Relaxed structures from a DFT study of Hf on Pb's site in PbZrO3 (Pbam)

They can include metastable forms and reference structures, such as a clean host or a free molecule. Learned potentials proposed many of the starting structures, and made any amorphous part.

A periodic cell (HfO48Pb15Zr16, charge +2), relaxed in r2SCAN with forces of up to 0.11 eV/Å left:
80
Lattice="-5.9157 0 8.2202 5.9157 0 8.2202 0 11.8259 0" pbc="T T T"
O -0.165 9.038 1.744
Zr 1.442 4.427 2.039
Zr -1.377 7.4 2.023
O 0.221 2.802 2.077
O 0.014 5.916 2.189
O -0.054 11.801 2.509
Pb -1.728 4.454 3.944
Pb 1.142 1.55 3.967
O -1.501 1.752 4.132
O 1.697 4.103 4.132
O -1.628 7.651 4.106
O 1.292 10.023 4.092
Pb -1.121 10.365 4.101
Pb 1.785 7.367 4.194
O 3.03 5.887 5.83
O -0.125 11.751 5.892
O -2.74 5.604 5.956
O 0.154 6.023 6.035
Zr 4.289 1.489 6.089
Zr -1.417 7.33 6.15
Zr 1.532 10.329 6.139
O 2.985 11.777 6.124
Zr -1.535 1.45 6.164
Zr 1.41 4.432 6.155
O -3.163 0.08 6.327
O 2.758 8.696 6.347
O -0.001 2.918 6.367
O -3.122 8.691 6.421
O -0.174 8.955 6.391
O 3.074 3.047 6.467
O -3.191 2.638 6.827
Hf -4.722 1.202 7.309
Pb 1.725 7.4 8.137
Pb -1.216 10.294 8.141
O 5.045 1.18 8.169
Pb 1.198 1.483 8.217
Pb -1.792 4.416 8.159
Pb 4.162 4.423 8.177
O -4.149 4.835 8.246
O 1.77 4.79 8.22
O -1.753 7.039 8.24
O 4.13 7.077 8.219
Pb 4.669 10.376 8.219
O 1.183 10.628 8.207
O -4.759 11.041 8.217
O -1.138 1.131 8.252
Pb -4.174 7.374 8.296
O 3.186 3.101 10.019
O -3.124 8.809 10.028
O 0.257 2.772 10.121
O -2.74 3.135 10.082
O -0.227 9.07 10.15
Zr -1.564 1.49 10.249
Zr 4.463 1.485 10.191
O 2.733 8.687 10.152
Zr -4.395 10.408 10.237
Zr 1.554 10.382 10.228
O 2.939 0.063 10.251
Zr 1.442 4.462 10.262
Zr -1.433 7.383 10.276
O 0.05 5.957 10.441
O -2.957 0.017 10.498
O 0.015 0.005 10.611
O 2.999 5.886 10.612
O -2.944 5.941 10.666
Pb 1.246 1.526 12.047
Pb 1.814 7.433 12.095
Pb -1.226 10.31 12.076
O -1.351 1.798 12.331
O 1.692 4.072 12.344
Pb -1.799 4.477 12.277
O -1.58 7.769 12.348
O 1.362 10.048 12.333
O 0.17 0.188 14.135
O 0.059 5.918 14.288
Zr 1.514 10.193 14.328
Zr 1.434 4.444 14.382
Zr -1.394 7.376 14.379
O 0.172 2.779 14.639
O -0.164 9.054 14.738

A periodic cell (HfO48Pb15Zr16, charge -2), relaxed in r2SCAN with forces of up to 0.18 eV/Å left:
80
Lattice="-5.9157 0 8.2202 5.9157 0 8.2202 0 11.8259 0" pbc="T T T"
O -0.196 9.09 1.791
Zr 1.405 4.395 2.04
Zr -1.398 7.43 2.033
O 0.058 2.905 2.071
O -0.005 5.945 2.27
O 0.019 0.082 2.55
Pb 1.436 1.345 4.035
Pb -1.658 4.507 3.966
Pb -1.186 10.418 4.03
O -1.757 1.769 4.146
O 1.675 4.126 4.135
Pb 1.802 7.351 4.148
O -1.637 7.726 4.104
O 1.329 10.015 4.061
O 0.04 0.054 5.748
O 2.975 5.913 5.818
O 2.89 0.038 5.921
O -2.842 5.726 5.855
O 0.084 5.998 5.97
Zr 4.388 1.482 6.143
Zr 1.521 10.357 6.104
Zr -1.523 1.426 6.163
Zr 1.406 4.441 6.171
Zr -1.443 7.376 6.164
O -2.818 11.628 6.33
O 2.819 8.753 6.368
O -0.173 9.004 6.389
O 0.017 2.941 6.451
O 3.04 3.066 6.456
O -3.104 8.658 6.485
O -3.079 2.783 6.811
Hf -4.46 1.143 6.926
Pb -1.272 10.32 8.149
Pb 4.664 10.485 8.095
O 4.49 1.16 8.245
Pb 1.223 1.53 8.171
Pb -1.737 4.286 8.238
Pb 4.196 4.362 8.152
O 1.755 4.85 8.23
O -1.712 7.039 8.243
O 4.119 7.048 8.24
Pb 1.729 7.405 8.156
O 1.227 10.681 8.189
O -4.727 11.062 8.223
O -1.153 1.071 8.251
O -4.209 4.865 8.262
Pb -4.166 7.416 8.252
O -0.001 3.016 9.839
O 3.189 3.199 9.956
O -3.109 8.839 10.003
O -2.814 3.098 10.081
O 2.682 8.611 10.114
O -0.178 9 10.114
Zr 4.422 1.494 10.247
Zr -4.392 10.43 10.203
Zr 1.552 10.358 10.223
Zr -1.487 1.495 10.288
Zr 1.44 4.404 10.279
Zr -1.403 7.379 10.275
O 3.162 11.574 10.383
O 0.096 5.983 10.476
O -2.969 0.058 10.585
O -0.034 11.769 10.577
O -2.95 5.94 10.667
O 2.995 5.89 10.707
Pb 1.661 1.544 12.136
Pb 1.79 7.374 12.168
Pb -1.196 10.396 12.168
O -1.376 1.843 12.328
Pb -1.819 4.45 12.318
O -1.595 7.756 12.35
O 1.36 10.038 12.312
O 1.631 4.03 12.364
O -0.002 5.844 14.259
Zr 1.484 10.256 14.324
O -0.156 11.717 14.276
Zr 1.443 4.42 14.426
Zr -1.396 7.378 14.392
O 0.149 2.798 14.796
O -0.06 8.852 14.793

A periodic cell (HfO48Pb15Zr16, charge -1, atomic moments summing to 0.6 μB), relaxed in r2SCAN with forces of up to 0.12 eV/Å left:
80
Lattice="-5.9157 0 8.2202 5.9157 0 8.2202 0 11.8259 0" pbc="T T T"
O 0.224 2.762 1.762
O -0.156 8.951 1.915
Zr 1.368 4.519 2.082
O -0.066 5.867 2.236
O 0.06 0.008 2.461
Pb -1.764 4.673 4.035
Pb 1.687 7.757 4.009
Pb 1.16 1.44 4.094
O -1.303 1.818 4.121
O 1.622 4.078 4.083
O -1.724 7.392 4.103
O 1.42 10.062 4.069
Pb -1.148 10.393 4.191
O 0.113 0.023 5.792
O -2.682 11.577 5.901
O 3.058 5.697 6.015
Zr 1.375 4.458 6.132
O -2.796 5.602 6.1
O 0.041 5.965 6.063
O -3.183 8.67 6.142
Zr 1.588 10.378 6.144
O 3.095 11.733 6.096
Zr -1.55 1.43 6.198
Zr 4.401 1.488 6.171
Zr -1.448 7.401 6.175
Zr 4.44 7.407 6.17
O 2.667 8.589 6.217
O -0.217 9.032 6.199
Zr -4.372 10.53 6.396
O 0.048 2.869 6.459
O 3.005 2.917 6.467
O -3.106 2.612 6.762
O -4.213 0.118 8.219
O -1.089 0.947 8.219
O 4.974 1.251 8.218
Pb 1.238 1.644 8.215
Hf -4.719 2.046 8.217
O -4.416 4.353 8.216
Pb -1.896 4.425 8.223
Pb 4.017 4.481 8.201
O 1.656 4.707 8.219
O 4.075 7.102 8.217
O -1.665 7.346 8.217
Pb 1.663 7.439 8.216
Pb -4.294 7.927 8.216
Pb -1.21 10.299 8.207
Pb 4.795 10.32 8.218
O 1.183 10.446 8.216
O -3.103 2.614 9.666
O 0.054 2.862 9.986
O 3.014 2.929 9.978
Zr -4.373 10.531 10.036
Zr -1.552 1.428 10.237
O 2.672 8.597 10.213
O -0.206 9.02 10.241
Zr 4.398 1.488 10.261
Zr 1.376 4.459 10.297
O -2.802 5.602 10.324
Zr -1.449 7.407 10.256
Zr 4.44 7.407 10.266
O -3.177 8.675 10.297
Zr 1.585 10.377 10.29
O 3.083 11.743 10.331
O 3.046 5.714 10.437
O 0.026 5.951 10.376
O 0.1 0.015 10.648
O -2.701 11.593 10.559
Pb 1.157 1.448 12.328
O -1.302 1.821 12.316
O -1.732 7.361 12.332
Pb -1.148 10.401 12.25
O 1.627 4.072 12.351
Pb -1.748 4.7 12.384
Pb 1.692 7.758 12.421
O 1.428 10.066 12.368
O 0.063 0.01 13.971
O -0.06 5.869 14.199
Zr 1.373 4.518 14.353
O -0.158 8.95 14.516
O 0.219 2.766 14.675

A periodic cell (HfO48Pb15Zr16, charge +1, atomic moments summing to 0.6 μB), relaxed in r2SCAN with forces of up to 0.10 eV/Å left:
80
Lattice="-5.9157 0 8.2202 5.9157 0 8.2202 0 11.8259 0" pbc="T T T"
O 0.166 2.783 1.681
O -0.133 9.029 1.765
Zr -1.422 7.452 2.023
Zr 1.367 4.503 2.07
O -0.005 5.924 2.2
O 0.074 0.018 2.474
Pb -1.767 4.667 4.029
Pb 1.153 1.47 4.111
O -1.323 1.825 4.121
O 1.614 4.063 4.074
O -1.702 7.468 4.09
Pb 1.755 7.699 4.076
O 1.457 10.043 4.065
Pb -1.179 10.411 4.196
O 0.107 0.028 5.777
O -2.673 11.556 5.89
O 3.059 5.741 5.997
O 0.055 5.98 6.031
Zr 4.389 1.512 6.145
Zr 1.384 4.465 6.129
O -2.787 5.588 6.071
Zr 1.558 10.38 6.144
Zr -1.548 1.436 6.208
Zr -1.428 7.394 6.172
O -3.195 8.647 6.199
O -0.208 9.035 6.219
O 3.122 11.701 6.212
O 2.727 8.649 6.283
Zr -4.356 10.493 6.28
O 0.024 2.886 6.445
O 2.994 2.927 6.453
O -3.18 2.503 6.778
O -1.107 0.931 8.218
O 4.945 1.156 8.217
Pb 1.246 1.669 8.214
Hf -4.742 1.957 8.217
O -4.35 4.373 8.217
Pb -1.882 4.461 8.221
Pb 4.03 4.511 8.198
O 1.656 4.71 8.218
O 4.107 7.11 8.216
O -1.694 7.246 8.217
Pb 1.698 7.423 8.216
Pb -4.272 7.762 8.217
Pb -1.191 10.303 8.213
O 1.212 10.477 8.216
Pb 4.549 10.578 8.223
O -4.453 11.687 8.216
O -3.178 2.501 9.65
O 0.029 2.878 9.999
O 3.001 2.936 9.992
O 2.732 8.658 10.142
Zr -1.55 1.434 10.227
O -3.189 8.649 10.243
O -0.197 9.024 10.221
Zr -4.357 10.493 10.154
O 3.116 11.708 10.216
Zr 4.387 1.514 10.287
Zr 1.386 4.466 10.299
Zr -1.428 7.398 10.26
Zr 1.558 10.379 10.29
O -2.792 5.586 10.354
O 0.042 5.966 10.408
O 3.046 5.759 10.458
O -2.684 11.564 10.563
O 0.097 0.018 10.662
Pb -1.179 10.416 12.243
Pb 1.149 1.478 12.313
O -1.322 1.825 12.315
O -1.707 7.431 12.346
O 1.62 4.06 12.361
Pb -1.75 4.693 12.394
Pb 1.761 7.699 12.354
O 1.472 10.047 12.37
O 0.074 0.018 13.954
O 0 5.926 14.24
Zr 1.372 4.503 14.365
Zr -1.422 7.454 14.413
O -0.135 9.031 14.669
O 0.163 2.785 14.754

A periodic cell (HfO48Pb15Zr16, charge +2), relaxed in r2SCAN with forces of up to 0.17 eV/Å left:
80
Lattice="-5.9157 0 8.2202 5.9157 0 8.2202 0 11.8259 0" pbc="T T T"
O -0.118 8.99 1.844
O 0.351 2.589 1.94
Zr -1.419 7.369 2.04
Zr 1.455 4.418 2.05
Zr 1.479 10.354 2.1
O -0.091 5.776 2.265
O -0.081 0.025 2.527
Hf 0.919 1.477 3.694
O -1.17 1.912 4.032
Pb -1.786 4.473 4.011
O 1.492 3.479 4.129
O -1.647 7.745 4.101
O 1.323 9.952 4.115
Pb 1.754 7.393 4.221
Pb -1.227 10.209 4.162
O 0.455 0.44 5.459
O 2.989 5.812 5.727
O -2.917 5.89 5.843
O 0.095 5.957 5.914
O -2.679 11.677 5.984
Zr -1.448 1.519 6.12
Zr 4.398 1.489 6.149
Zr 1.452 4.361 6.114
Zr 1.583 10.426 6.116
O 3.223 11.628 6.079
Zr -1.386 7.349 6.169
Zr -4.296 10.421 6.167
O -2.82 2.988 6.318
O -0.287 9.151 6.294
O -3.189 8.675 6.365
O 2.724 8.711 6.369
O 3.047 2.967 6.503
O 0.016 2.993 6.642
Pb -4.668 1.552 8.114
Pb 4.692 10.302 8.146
O 1.132 10.701 8.149
O -1.264 1.093 8.213
O 4.773 1.16 8.223
Pb 1.195 1.552 8.232
Pb -1.681 4.352 8.153
Pb 4.147 4.412 8.158
O -4.231 4.642 8.248
O 1.759 4.763 8.188
O 4.159 7.047 8.204
O -1.769 7.082 8.217
Pb -4.146 7.504 8.191
Pb -1.228 10.274 8.243
O -4.643 10.71 8.247
Pb 1.751 7.483 8.254
O 2.851 8.819 9.969
O -3.064 8.864 10.021
O -0.076 8.864 9.987
O 0.198 2.768 10.078
O -2.65 3.199 10.065
O 3.184 3.159 10.064
Zr 4.273 1.444 10.192
Zr 1.412 4.482 10.239
Zr -1.577 1.461 10.294
Zr -1.452 7.412 10.292
Zr 1.484 10.345 10.262
O 2.822 0.084 10.356
O -0.162 5.785 10.44
O 2.884 5.983 10.601
O -0.172 11.715 10.56
O -3.062 5.898 10.751
O -3.416 0.466 10.86
Pb -1.609 4.489 12.169
Pb 1.141 1.567 12.269
O -1.261 1.814 12.333
O 1.574 4.1 12.305
O -1.622 7.748 12.331
O 1.388 10.027 12.324
Pb 1.788 7.423 12.421
Pb -1.135 10.354 12.504
O 0.14 0.057 14.071
O 0.053 5.964 14.214
Zr 1.438 4.453 14.37
Zr -1.423 7.362 14.366
O 0.139 2.865 14.596
O -0.203 9.043 14.579

A periodic cell (HfO48Pb15Zr16), relaxed in r2SCAN with forces of up to 0.10 eV/Å left:
80
Lattice="-5.9157 0 8.2202 5.9157 0 8.2202 0 11.8259 0" pbc="T T T"
O 0.076 2.883 1.689
O -0.082 8.899 1.88
Zr -1.464 1.48 2.049
Zr 1.46 4.409 2.078
Zr -1.387 7.329 2.059
O -0.241 11.612 2.162
O 0.05 5.872 2.262
O 1.81 3.689 4.039
Pb 1.78 7.593 3.966
O -1.76 1.782 4.057
Pb -1.778 4.472 4.135
O -1.656 7.708 4.082
O 1.457 9.95 4.074
Pb -1.096 10.262 4.106
Hf 1.845 1.601 4.827
O 0.292 0.211 5.468
O 3.034 5.755 5.795
O -2.899 5.875 5.762
O 2.887 0.126 5.857
O -0.015 5.868 5.928
O 0.294 2.735 5.957
O -2.887 11.808 5.978
Zr -1.402 1.451 6.119
Zr 1.441 4.489 6.144
O -0.083 8.991 6.106
Zr -1.375 7.423 6.186
Zr 1.528 10.341 6.198
Zr -4.341 10.362 6.164
O 2.936 2.808 6.31
O -3.151 8.667 6.292
O -2.745 3.031 6.433
O 2.813 8.744 6.378
O 4.601 1.11 8.204
O -1.204 1.207 8.177
Pb -4.521 1.702 8.248
Pb -1.752 4.322 8.23
O -4.166 4.749 8.21
O 1.658 4.68 8.171
O 4.159 7.02 8.201
O -1.732 7.097 8.208
Pb 1.823 7.479 8.239
O -4.57 10.553 8.248
O 1.332 10.671 8.188
Pb 4.1 4.33 8.272
Pb -4.191 7.616 8.283
Pb 4.822 10.326 8.412
Pb 1.235 1.435 8.566
Pb -1.612 10.582 8.579
O -2.879 2.972 9.747
O 3.017 3.002 9.928
O 2.834 8.765 9.998
O -3.149 8.735 10.11
O 0.017 2.858 10.168
Zr -1.406 7.369 10.245
O -0.201 9.052 10.185
Zr 1.518 10.336 10.236
Zr 1.377 4.412 10.299
O 2.78 0.144 10.389
Zr -1.726 1.392 10.402
O 0.054 5.961 10.433
Zr -4.295 10.625 10.389
O -0.036 0.047 10.521
O 3.002 5.826 10.547
O -2.875 5.796 10.612
O -3.718 0.704 11.194
Pb 1.657 1.405 12.268
O 1.701 4.02 12.329
Pb -1.698 4.478 12.342
O -1.66 7.72 12.322
O 1.403 10.057 12.312
Pb -1.099 10.265 12.265
O -1.748 1.851 12.403
Pb 1.827 7.431 12.413
O 0.046 5.93 14.138
O 0.02 11.77 14.053
Zr -1.318 1.437 14.438
Zr 1.46 4.5 14.381
Zr -1.395 7.396 14.367
O -0.094 8.926 14.569
O 0.143 2.897 14.664

A periodic cell (HfO48Pb15Zr16, charge -2), relaxed in r2SCAN with forces of up to 0.16 eV/Å left:
80
Lattice="-5.9157 0 8.2202 5.9157 0 8.2202 0 11.8259 0" pbc="T T T"
O 0.048 3.029 1.195
O -0.057 5.925 1.913
O -0.288 9.169 1.98
Zr 1.393 4.299 2.175
O 0.426 0.652 2.549
O 1.988 3.189 4.032
Pb -1.058 4.456 4.056
Pb 1.37 6.896 4.113
O -1.616 7.726 4.121
Pb -1.253 10.116 4.092
O 1.174 10.243 4.107
O -1.479 1.426 4.172
Hf 0.659 1.688 4.28
O 3.003 5.792 5.649
O 0.319 0.429 5.861
O -0.035 3.029 5.87
O 3.108 11.673 6.03
Zr 1.543 4.382 6.128
O -3.125 6.106 6.053
Zr 1.53 10.334 6.119
Zr -1.655 1.442 6.239
Zr 4.379 1.422 6.167
Zr -1.452 7.373 6.208
Zr -4.417 10.335 6.228
O -2.883 11.704 6.236
O 2.695 8.703 6.288
O -0.318 9.178 6.309
O 0.212 6.214 6.367
O -3.124 8.806 6.397
O 3.025 2.934 6.533
O -2.947 2.989 6.469
Pb -4.71 1.498 8.148
Pb 4.475 4.388 8.129
O 1.618 4.75 8.143
Pb -4.263 7.207 8.072
O 4.726 0.987 8.221
O -1.094 1.219 8.217
Pb -1.786 4.423 8.246
Pb 1.567 7.252 8.246
O 4.09 7.252 8.182
Pb 4.585 10.291 8.205
O 1.179 10.714 8.192
Pb 1.313 1.353 8.293
O -4.093 4.833 8.268
O -1.804 7.15 8.256
Pb -1.317 10.23 8.292
O -4.845 10.661 8.29
O -2.731 3.084 9.933
O 3.125 3.12 9.983
O -0.161 8.991 10.037
O 0.216 2.811 10.13
O -3.087 8.845 10.119
Zr 4.428 1.618 10.248
Zr 1.476 4.445 10.24
Zr 4.447 7.399 10.187
O 2.844 8.852 10.195
O 2.967 0.084 10.264
Zr -1.528 1.446 10.267
O -0.108 5.857 10.271
Zr -1.516 7.375 10.327
Zr -4.35 10.368 10.319
Zr 1.557 10.365 10.264
O -2.804 11.727 10.308
O 2.801 6.097 10.444
O 0.089 0.07 10.608
O -3.001 5.835 10.711
Pb 1.156 1.464 12.226
Pb -1.587 4.327 12.172
O -1.266 1.804 12.329
O 1.327 4.318 12.324
Pb 1.794 7.319 12.283
O -1.318 7.729 12.327
O 1.332 10.073 12.348
Pb -1.11 10.241 12.358
O 0.13 0.13 14.048
Zr 1.455 4.451 14.337
Zr -1.512 7.388 14.331
O -0.026 5.956 14.489
O -0.274 9.078 14.554
O 0.017 2.983 14.696

A periodic cell (HfO48Pb15Zr16, charge -1, atomic moments summing to 0.6 μB), relaxed in r2SCAN:
80
Lattice="-5.9157 0 8.2202 5.9157 0 8.2202 0 11.8259 0" pbc="T T T"
O -0.097 3.039 1.883
Zr -1.434 1.477 2.05
O -0.131 8.938 1.952
Zr 1.463 4.365 2.055
Zr -1.387 7.318 2.052
O 0.13 5.953 2.239
O -0.253 11.616 2.154
O 2.136 0.735 3.012
Pb 1.763 7.536 3.885
O 1.866 3.724 4.043
Pb -1.085 10.168 4.03
O -1.845 1.672 4.079
Pb -1.767 4.438 4.146
O -1.66 7.673 4.078
O 1.418 9.959 4.071
Hf 1.86 1.609 4.825
O 0.313 0.24 5.515
O 2.905 0.099 5.846
O 3.077 5.738 5.826
O -2.871 5.859 5.787
O 0.227 2.805 5.86
O 0.024 5.887 5.932
Zr -1.353 1.447 6.084
O -0.099 8.996 6.122
Zr 1.475 4.485 6.151
Zr -1.359 7.401 6.188
Zr 1.538 10.344 6.184
O 2.852 2.751 6.34
O -3.157 8.649 6.301
O -2.914 11.821 6.317
O 2.826 8.757 6.404
O -2.775 3.003 6.468
Pb -4.083 1.293 8.12
O 4.482 1.142 8.218
O -1.114 1.26 8.168
Pb -1.758 4.327 8.201
O 1.618 4.63 8.18
O -4.169 4.802 8.209
O 4.194 7.048 8.19
O -1.716 7.109 8.211
Pb 1.84 7.5 8.214
O -4.654 10.534 8.25
O 1.288 10.668 8.182
Pb -4.187 7.565 8.276
Pb 4.123 4.368 8.437
Pb 4.798 10.336 8.421
Pb 1.394 1.443 8.505
Pb -1.581 10.624 8.478
O -2.853 3.019 9.765
O 2.931 2.925 9.956
O 2.829 8.752 9.962
O -3.165 8.745 10.11
O -0.203 9.054 10.223
O 2.746 0.146 10.325
O 0.032 2.833 10.263
Zr 1.361 4.406 10.3
Zr -1.405 7.361 10.256
Zr 1.504 10.325 10.254
Zr -1.735 1.388 10.385
O 3.115 5.704 10.423
O 0.075 5.977 10.438
Zr -4.276 10.649 10.375
O -0.055 0.029 10.586
O -2.885 5.834 10.608
Pb 1.557 1.45 12.128
Pb -1.316 10.339 12.122
O 1.741 4.071 12.328
Pb -1.673 4.418 12.347
O -1.679 7.727 12.318
O 1.615 10.097 12.315
O -1.804 1.852 12.41
Pb 1.79 7.438 12.545
O 0.035 11.813 14.047
O 0.141 6.026 14.124
Zr -1.391 7.397 14.346
Zr 1.5 10.337 14.341
Zr 1.435 4.458 14.406
Zr -1.292 1.473 14.468
O -0.062 3.086 14.451
O -0.059 8.905 14.58

A periodic cell (HfO48Pb15Zr16, charge +1, atomic moments summing to 0.6 μB), relaxed in r2SCAN with forces of up to 0.19 eV/Å left:
80
Lattice="-5.9157 0 8.2202 5.9157 0 8.2202 0 11.8259 0" pbc="T T T"
O 0.318 2.616 1.943
O -0.113 9.004 1.878
Zr 1.456 4.419 2.038
Zr -1.402 7.383 2.028
O -0.072 5.795 2.25
O -0.057 0.041 2.516
Hf 0.88 1.517 3.735
O -1.212 1.902 4.035
Pb -1.793 4.517 4.02
O 1.495 3.504 4.12
O -1.672 7.724 4.084
O 1.434 9.974 4.089
Pb -1.159 10.188 4.105
Pb 1.747 7.456 4.182
O 0.427 0.415 5.461
O 2.992 5.81 5.741
O -2.921 5.879 5.81
O 0.064 5.93 5.907
O -2.723 11.697 6.01
Zr -1.469 1.506 6.117
Zr 4.389 1.469 6.132
Zr 1.444 4.381 6.106
Zr -4.304 10.406 6.143
Zr 1.557 10.414 6.139
O 3.219 11.618 6.078
Zr -1.373 7.383 6.174
O -0.184 9.056 6.154
O -2.833 2.983 6.345
O -3.179 8.672 6.368
O 2.733 8.709 6.38
O 3.047 2.962 6.487
O 0.026 2.975 6.594
Pb -4.692 1.567 8.094
Pb 4.134 4.393 8.135
O -1.218 1.111 8.197
O 4.769 1.145 8.215
Pb 1.183 1.56 8.232
Pb -1.678 4.338 8.151
O -4.224 4.656 8.239
O 1.743 4.766 8.178
O -1.768 7.044 8.211
O 4.156 7.058 8.196
Pb -4.162 7.493 8.194
Pb 1.756 7.488 8.226
Pb 4.717 10.294 8.165
O -4.669 10.688 8.235
O 1.138 10.69 8.164
Pb -1.406 10.412 8.401
O 3.156 3.13 10.026
O -2.661 3.17 10.037
O -3.138 8.743 10.01
O 2.836 8.794 9.965
O 0.178 2.783 10.058
O -0.144 8.926 10.066
Zr 4.274 1.44 10.182
Zr 1.405 4.47 10.236
Zr 1.49 10.335 10.236
Zr -1.625 1.406 10.298
Zr -1.466 7.402 10.275
Zr -4.33 10.445 10.315
O 2.865 0.047 10.37
O -0.151 5.796 10.442
O 2.902 5.959 10.592
O -0.058 11.804 10.604
O -3.044 5.866 10.75
O -3.464 0.565 11.003
Pb -1.62 4.455 12.146
Pb 1.135 1.5 12.204
O -1.256 1.816 12.327
O 1.573 4.103 12.298
O -1.658 7.757 12.327
O 1.405 10.024 12.318
Pb 1.804 7.406 12.403
Pb -1.141 10.311 12.488
O 0.147 0.069 14.061
O 0.047 5.958 14.203
Zr 1.434 4.446 14.354
Zr -1.431 7.349 14.354
O 0.117 2.881 14.636
O -0.211 9.042 14.551

A periodic cell (HfO48Pb15Zr16, charge +2), relaxed in r2SCAN with forces of up to 0.12 eV/Å left:
80
Lattice="-5.9157 0 8.2202 5.9157 0 8.2202 0 11.8259 0" pbc="T T T"
O 0.495 2.553 1.364
O -0.088 8.971 1.653
Zr -1.376 7.384 2.013
O -0.105 5.755 2.095
O -0.032 11.818 2.515
Pb -1.724 4.51 3.948
Pb 1.173 1.37 4.106
O -1.373 1.871 4.112
O 1.489 4.085 4.055
O -1.636 7.643 4.091
O 1.39 10.017 4.079
Pb 1.771 7.348 4.219
Pb -1.222 10.356 4.244
O 0.071 0.075 5.811
O 3 5.871 5.806
O -2.767 5.634 5.923
O 0.131 6.064 6.049
O -2.69 11.541 5.989
O 3.044 11.721 5.991
Zr 4.287 1.476 6.063
Zr 1.379 4.431 6.111
Zr -1.458 7.359 6.149
Zr 1.542 10.324 6.136
Zr -1.591 1.447 6.173
Zr -4.379 10.374 6.169
O 2.72 8.655 6.348
O -0.264 9.065 6.292
O -0.05 2.954 6.441
O 2.981 2.989 6.372
O -3.205 8.681 6.433
O -3.36 2.421 6.822
Hf -4.995 1.497 7.798
Pb 4.164 4.413 8.115
O -1.17 1.073 8.217
O 4.755 1.086 8.158
Pb 1.181 1.544 8.15
Pb -1.697 4.527 8.214
O -4.072 4.83 8.208
O 1.714 4.753 8.208
O -1.721 7.037 8.227
O 4.107 7.105 8.207
Pb 1.727 7.363 8.175
Pb -1.252 10.32 8.169
Pb 4.618 10.314 8.229
O 1.211 10.588 8.206
O -4.651 11.227 8.238
Pb -4.208 7.419 8.262
O -3.078 8.841 9.957
O 0.282 2.749 10.051
O -2.642 3.188 10.146
O 3.281 3.159 10.057
Zr -1.524 1.477 10.241
Zr 4.427 1.451 10.242
Zr -4.47 4.364 10.197
O 2.791 8.735 10.162
O -0.164 8.996 10.203
Zr 1.549 10.391 10.242
O 2.956 0.07 10.326
Zr 1.445 4.439 10.266
Zr -1.456 7.386 10.274
Zr -4.391 10.414 10.266
O -0.075 5.83 10.425
O -2.914 0.004 10.536
O -3.008 5.931 10.62
O 2.912 5.948 10.611
O 0.01 11.809 10.592
Pb 1.81 7.512 12.136
Pb -1.233 10.291 12.089
Pb 1.229 1.472 12.183
Pb -1.788 4.471 12.194
O -1.234 1.811 12.32
O -1.636 7.753 12.342
O 1.632 4.029 12.368
O 1.351 10.131 12.377
O 0.307 0.386 14.268
O 0.074 5.966 14.289
Zr 1.41 4.465 14.389
Zr -1.398 7.403 14.375
O -0.189 9.104 14.727
O -0.018 2.954 14.864

A periodic cell (HfO48Pb15Zr16, charge +1, atomic moments summing to 0.5 μB), relaxed in r2SCAN with forces of up to 0.17 eV/Å left:
80
Lattice="-5.9157 0 8.2202 5.9157 0 8.2202 0 11.8259 0" pbc="T T T"
O -0.038 2.951 1.545
O -0.138 9.049 1.702
Zr 1.433 4.396 2.006
O 0.252 0.364 2.146
Zr -1.387 7.381 2.056
O 0.03 5.891 2.158
O 1.638 4.011 4.041
O -1.243 1.818 4.111
Pb 1.8 7.302 4.139
O -1.64 7.765 4.095
O 1.332 10.16 4.061
Pb 1.229 1.429 4.237
Pb -1.746 4.451 4.245
Pb -1.226 10.28 4.358
O -2.982 5.944 5.783
O 2.905 5.994 5.798
O 0.018 0.004 5.851
O -0.025 5.852 5.925
O -2.876 11.805 5.935
O 2.96 0.059 6.043
Zr -1.517 1.481 6.184
Zr 4.423 1.451 6.181
Zr -4.451 4.365 6.234
Zr 1.498 4.424 6.153
Zr -1.413 7.358 6.177
Zr -4.389 10.416 6.162
Zr 1.565 10.365 6.171
O -2.628 3.202 6.285
O -0.186 9.029 6.265
O 0.279 2.773 6.366
O 3.247 3.129 6.383
O -3.089 8.803 6.439
O 2.868 8.808 6.443
O -1.158 1.14 8.222
O 1.718 4.749 8.215
O -3.997 4.826 8.244
O -1.702 7 8.21
O 4.14 7.062 8.226
Pb -4.197 7.416 8.187
Pb 1.8 7.421 8.212
Pb 4.57 10.217 8.2
O 1.208 10.642 8.216
O -4.613 11.229 8.198
O 4.706 1.091 8.257
Pb 1.215 1.528 8.266
Pb 4.202 4.397 8.29
Pb -1.634 4.474 8.282
Pb -1.231 10.341 8.26
Hf -5.044 1.447 8.584
O -3.458 2.307 9.547
O -3.125 8.801 9.918
O 2.821 8.751 9.99
O 0.132 2.831 10.053
O 3.045 3.059 10.069
O -0.205 9.042 10.094
Zr -1.621 1.495 10.234
Zr 1.418 4.456 10.311
Zr -1.451 7.409 10.29
Zr 1.539 10.323 10.294
Zr -4.372 10.389 10.262
Zr 4.28 1.487 10.364
O -0.057 5.899 10.398
O 2.959 11.805 10.447
O -2.727 11.612 10.532
O 0.022 0.041 10.621
O 2.938 5.942 10.629
O -3.034 5.996 10.663
Pb 1.143 1.408 12.227
Pb -1.708 4.404 12.175
Pb -1.247 10.416 12.202
O -1.337 1.862 12.323
Pb 1.815 7.349 12.342
O -1.599 7.747 12.349
O 1.501 4.105 12.385
O 1.424 10.015 12.35
O -0.017 11.82 13.937
O 0.016 5.846 14.392
Zr -1.365 7.36 14.378
O -0.076 8.97 14.803
O 0.468 2.582 15.06
